LDA gives WIrO4 (space group No. 65) a lattice parameter a of 6.483 Å, a b lattice parameter of 6.626 Å, a c of 2.996 Å, a volumetric mass density of 11.36 g/cm3, a mean NN distance of 1.953 Å and a shortest Ir–neighbor distance in the first coordination shell of 1.986 Å.
r2SCAN predicts that Zn4SSe2Te (space group No. 156) (ε_biax = +2.4% in the (0001) plane) has a lattice parameter a of 4.129 Å, a c of 13.08 Å, a volumetric mass density of 4.980 g/cm3, a mean NN distance of 2.452 Å, a shortest Se–neighbor distance in the first coordination shell of 2.463 Å and a longest center-to-vertex distance in the Se coordination polyhedron of 2.503 Å.
non-SCC DFTB (tight binding) gives 4H-silicon carbide (+1.6% [1-100] uniaxial strain) (remark: without LO-TO splitting) a highest Γ-point phonon frequency of 791 cm-1. Measurements on unstrained SiC (3-layer polytype, F-43m) find a highest zone-centre phonon of 795 cm⁻¹ (Raman).
PBE+U predicts that KCuCoF5 (space group No. 74) has a lattice parameter a of 6.145 Å, a b lattice parameter of 7.404 Å and a c of 10.49 Å.
PBEsol gives Ca2NH (calcium nitride hydride) (space group No. 164) an E_f of -0.79 eV per atom.
AM05 predicts that In3GaAsBi3 (space group No. 25) has an atomic volume of 34.6 Å³/atom.
PBE+D3(BJ) predicts that GeF2 (space group Pnma) (+0.75% biaxial strain in the (001) plane) has a lattice parameter a of 8.497 Å, a b lattice parameter of 5.378 Å, a c of 4.348 Å, a volumetric mass density of 3.698 g/cm3, a mean NN distance of 1.899 Å and a shortest Ge–neighbor distance in the first coordination shell of 1.852 Å. In the lab, unstrained GeF2 (orthorhombic, P212121) shows a density of 3.64 g/cm³ (298 K).
r2SCAN+rVV10 gives AuCu3O8 (space group No. 38) (at p = 8 GPa) a mean density of states in a window of roughly ±0.4 eV centred on E_F of 0.549 states/eV per atom.
PBEsol gives Zr3N4 (zirconium(IV) nitride) (space group No. 220) a volumetric mass density of 5.025 g/cm3, a mean NN distance of 2.063 Å, a lattice parameter a of 7.582 Å and a mean Zr-site bond distance (CN = 4) of 2.063 Å. Measurements on Zr3N4 (cubic (c-Zr3N4), I-43d) find a density of 7.15 g/cm³.
PBE predicts that a freestanding sheet of ordered W0.5Mo0.5Te2 has a mean NN distance of 2.740 Å, a thickness between the outermost atoms of 3.626 Å, a lattice parameter a of 3.562 Å, a b lattice parameter of 6.170 Å and a mean Te-site bond distance (CN = 3) of 2.741 Å.
MACE-MPA-0 (machine-learned potential) gives SrCaScReO6 (space group No. 216) an E_f of -2.76 eV per atom.
PBE+D3(BJ) predicts that W3ZrS4Se4 (space group No. 187) has an atomic volume of 19.4 Å³/atom.
revPBE gives In3Au2CuSn6 (space group No. 164) an E_f of 0.02 eV per atom.
PBE gives Ti2MoCo (space group P4/mmm) (remark: doubtful) a magnetization M of 0.07 μB/atom.
PBE predicts that HfZrTi2O8 (space group No. 10) has an atomic volume of 10.2 Å³/atom.
PBEsol predicts that Cd7SeSTe5 (space group No. 8) (remark: doubtful: it includes the strain energy of another functional's geometry) has an E_f of -0.42 eV per atom.